DFT results

crystal  case  method  remark  ω_max(Γ) [1/cm]  lab value
wurtzite BP  -  PBEsol  without LO-TO splitting  810  BP (zinc blende, F-43m): highest zone-centre phonon 794 cm⁻¹ (300 K, Raman scattering)
famatinite (Cu₃SbS₄)  uniaxial ε_[100] = +2%, ε⊥ = 0  PBEsol  without LO-TO splitting  296  Cu3SbS4 (I-42m): highest zone-centre phonon 340 cm⁻¹ (nanostructure, micro-Raman)